Calculated properties

At the HSE06@PBE level, ordered Mg0.75Cd0.25F2 (Pmmm, orthorhombic) shows a theoretical minimum direct band gap of 7.239 eV.

At the DFT (LDA) level, bismuth scandate (BiScO3) (R3m, rhombohedral) (on the lattice of BiRuO3) shows a theoretical minimum direct band gap of 2.569 eV.

According to HSEsol, ordered Mg0.25Zn0.75S (Cm, monoclinic) has a theoretical minimum direct band gap of 3.509 eV. Measurements on Mg0.25Zn0.75S (alloy, P63mc) find a band gap of 3.95 eV (film, 300 K, optical transmission).

At the HSE06@PBE level, Sn2CSiO8 (C2, monoclinic) (+3% biaxial strain in the (100) plane, other dimensions held) shows a theoretical minimum direct band gap of 4.239 eV.

At the HSEsol level, ordered Hf0.5Zr0.5O2 (Pc, monoclinic) (at 4.5 GPa) shows a theoretical minimum direct band gap of 5.396 eV.

According to GW (G0W0@PBE), lithium hydroxide (LiOH) (P4/nmm, tetragonal) (+2% biaxial strain in the (001) plane, other dimensions held) has a theoretical minimum direct band gap of 7.345 eV.

According to rev-vdW-DF2, In2S3 (Cc) has a theoretical minimum direct band gap of 1.529 eV. In the lab, In2S3 (β, I41/amd) shows a smallest direct gap of 2.03 eV (300 K, optical).

At the hybrid DFT (HSE06) level, 1T-tin diselenide shows a theoretical minimum direct band gap of 1.566 eV. In the lab, it shows a smallest direct gap of 1.62 eV (CdI2 type, single crystal, 300 K, forbidden direct transitions, optical absorption edge).

At the DFT-PBEsol level, cesium sodium lanthanum chloride (Cs2NaLaCl6) (P4/mmm, tetragonal) (at 4 GPa) shows a theoretical minimum direct band gap of 3.819 eV.

According to DFT (LDA), KBe2BO3F2 (R-3c, rhombohedral) has a theoretical minimum direct band gap of 5.906 eV. As measured, KBe2BO3F2 (R32) has an optical gap of 8.43 eV (UV absorption edge).

At the DFT (LDA) level, ordered Sn0.25Ge0.75Se (Pm, monoclinic) (+1.5% biaxial strain in the (001) plane) shows a theoretical minimum direct band gap of 0.746 eV.

According to HSE06@PBE, ordered W0.5Mo0.5O3 (Pmm2, orthorhombic) has a theoretical minimum direct band gap of 2.235 eV.

At the HSE06@PBE level, In2GaAlS6 (R3) (at 1 GPa) shows a theoretical minimum direct band gap of 1.789 eV.

At the WC level, ZB indium phosphide shows a theoretical minimum direct band gap of 0.307 eV. In the lab, it shows a band gap of 1.35 eV (300 K).

At the DFT (LDA) level, CdZnCl2Br2 (Cm) shows a theoretical minimum direct band gap of 3.020 eV.

At the HSE06@PBE level, wurtzite-derived magnesium germanium nitride (-0.75% biaxial strain in the (001) plane) shows a theoretical minimum direct band gap of 4.009 eV. Experiment gives MgGeN2 (Pna21) a band gap of 4.28 eV (film, optical transmittance).